Calculations on CePO4 (space group P21/c) with HSE06 yield a computed band gap of 4.64 eV. With r²SCAN0, we obtain for La$_{4}$FeSb$_{2}$Se$_{10}$ (space group Pbcm) a computed band gap of 2.75 eV. With r²SCAN+rVV10, we obtain for Ni2MnGa (space group Fm-3m) a volume of 11.9 Å³/atom. Calculations on K$_{2}$Mo$_{3}$O$_{10}$ (space group C2/c) with revPBE+D3 yield an electronic permittivity of 3.21. Calculations on AlVTe$_{2}$O$_{8}$ (space group P2$_{1}$/c) with MS2 yield an energy of formation of -1.90 eV/atom. With revPBE+D3, we obtain for full-Heusler Cu$_{2}$MnIn an energy of formation of 0.10 eV/atom. Calculations on corundum-type Mg4Ta2O9 (space group P-3c1) with r²SCAN+rVV10 yield a highest phonon at Γ with LO-TO splitting of 822 cm⁻¹. With MS2, we obtain for FeSi2 (space group Cmce) a spin moment of Fe of 0.00 μB. With revPBE, we obtain for antifluorite Li$_{2}$Se (space group Fm$\bar{3}$m) an energy of formation of -1.23 eV/atom. Experiment gives it a formation enthalpy of -96 kcal/mol (298 K). With r²SCAN with spin-orbit coupling, we obtain for rhombohedral Sb2Te3 (space group R-3m) (on the r2SCAN+rVV10 structure) a computed band gap of 0.09 eV. When it is measured, the band gap is 0.26 eV (rhombohedral tetradymite-type, 4.2 K, tunnelling spectroscopy). Calculations on Ni$_{2}$TiAl (space group Fm$\bar{3}$m) with BEEF-vdW yield a net moment of 0.00 μB/atom. Calculations on fergusonite LaNbO4 (space group C2/c) with B3LYP (remark: of the electrons alone, at long wavelengths) yield a refractive index of 2.00 and a birefringence of 0.0485. Experimentally, it has a refractive index of 2.077 (fergusonite, single crystal, least principal value). With AM05, we obtain for alpha-Fe$_{2}$O$_{3}$ (space group R$\bar{3}$c) (remark: in its own antiferromagnetic order) a net moment of 0.00 μB/atom. As measured, Fe2O3 (R-3c) has a saturation moment per atom of 0.002 μB (α (hematite), in a saturating field, along perpendicular to [111], weak ferromagnetic moment of canted antiferromagnet). Calculations on stibnite Sb$_{2}$S$_{3}$ (space group Pnma) with r²SCAN+rVV10 (remark: the highest polar mode's) yield a TO phonon at Γ of 344 cm⁻¹. Calculations on hcp Gd (space group P63/mmc) with revPBE yield a bulk modulus of 32 GPa. Measurements on Gd (P63/mmc) find a bulk modulus of 37.8 GPa (298 K, adiabatic). With r²SCAN, we obtain for iridarsenite (IrAs$_{2}$) a lattice constant a of 6.090 Å, a lattice constant b of 6.097 Å, a lattice constant c of 6.189 Å and a cell angle β of 112.89 degrees. When IrAs2 (P21/c) is measured, a = 6.055, b = 6.072, c = 6.159 Å (powder, on the paper's own axes).